First-principles data

With r²SCAN, we obtain for orthorhombic ordered CdS<sub>0.25</sub>Se<sub>0.25</sub>Te<sub>0.5</sub> (Pmmm, #47) a volume of 25.1 Å³ per atom. With PET-MAD-S 1.6 (machine-learned potential), we obtain for tetragonal NbTi<sub>8</sub> (I4/mmm, #139) (remark: doubtful: it relaxed to a cell whose proportions differ from the given one's by over 8%) a volume of 17.6 Å³ per atom. In the lab, NiWO4 (P2/c) shows a volume of 10.65 Å³/atom (diffraction). With GGA-PBEsol, we obtain for monoclinic nickel tungsten oxide (NiWO<sub>4</sub>) (P2<sub>1</sub>/c, #14) a volume of 10.6 Å³ per atom. Calculations on zinc-blende tin monocarbide with GGA-PBEsol yield a volume of 15.9 Å³ per atom. With GGA-PBEsol, we obtain for monoclinic RhAuGeSeS<sub>3</sub> (C2/m, #12) a volume of 19.0 Å³ per atom. Calculations on Ba3SrBi2S (Immm) with AM05 yield a volume of 41.7 Å³ per atom. Calculations on orthorhombic ordered WSTe<sub>0.5</sub>Se<sub>0.5</sub> (Imm2, #44) with r²SCAN+D3(BJ) yield a volume of 20.4 Å³ per atom. With HSE06, we obtain for CuAg3Ge2S6 (P1) a volume of 21.4 Å³ per atom. Calculations on hexagonal CaSb (P6<sub>3</sub>/mmc, #194) with r²SCAN yield a volume of 32.6 Å³ per atom. Calculations on WAu (Pm-3m) with MACE-MPA-0 (machine-learned potential) yield a volume of 16.9 Å³ per atom. With GGA-PBEsol, we obtain for monoclinic ordered LaPdAl<sub>0.5</sub>Ga<sub>1.5</sub>Ge (C2, #5) (remark: doubtful: it relaxed to a cell whose proportions differ from the given one's by over 8%) a volume of 19.2 Å³ per atom. Calculations on triclinic CdPb<sub>2</sub>O<sub>2</sub>BrCl (P-1, #2) with rVV10 yield a volume of 23.0 Å³ per atom. With GGA-PBEsol, we obtain for ThFe2Si2 (I4/mmm) a volume of 15.2 Å³ per atom. Calculations on cubic Cu<sub>3</sub>Li (Pm-3m, #221) with r²SCAN yield a volume of 11.6 Å³ per atom. With r²SCAN+D3(BJ)-ATM, we obtain for monoclinic ordered FrBr<sub>0.4</sub>I<sub>0.6</sub> (C2/m, #12) a volume of 56.7 Å³ per atom. Calculations on tetragonal AgLi<sub>5</sub>Y<sub>4</sub>La<sub>2</sub> (I4/mmm, #139) with r²SCAN yield a volume of 26.6 Å³ per atom. Calculations on Ni7Cu2 (P-62m) with MACE-MPA-0 (machine-learned potential) yield a volume of 11.1 Å³ per atom. Calculations on rhombohedral ZnBe<sub>3</sub>TeS<sub>3</sub> (R3m, #160) with GGA-PBEsol yield a volume of 17.3 Å³ per atom. With PET-MAD-S 1.6 (machine-learned potential), we obtain for Mg4HfZrPb2 (P4/mmm) a volume of 22.2 Å³ per atom. Calculations on Sc4Mo4B5C (P1) with r²SCAN yield a volume of 14.0 Å³ per atom. With GGA-PBEsol, we obtain for tetragonal ZnCo<sub>4</sub>Hf<sub>5</sub> (P4/mmm, #123) a volume of 15.6 Å³ per atom. With GGA-PBEsol, we obtain for hexagonal Al<sub>3</sub>IrTa<sub>2</sub> (P6<sub>3</sub>/mmc, #194) a volume of 15.2 Å³ per atom. Calculations on orthorhombic Hg<sub>2</sub>MgTe<sub>3</sub> (Cmc2<sub>1</sub>, #36) with r²SCAN yield a volume of 34.9 Å³ per atom. Calculations on W4Mn5Cr3Ge2Si2 (Fmm2) with GGA-PBEsol yield a volume of 12.4 Å³ per atom.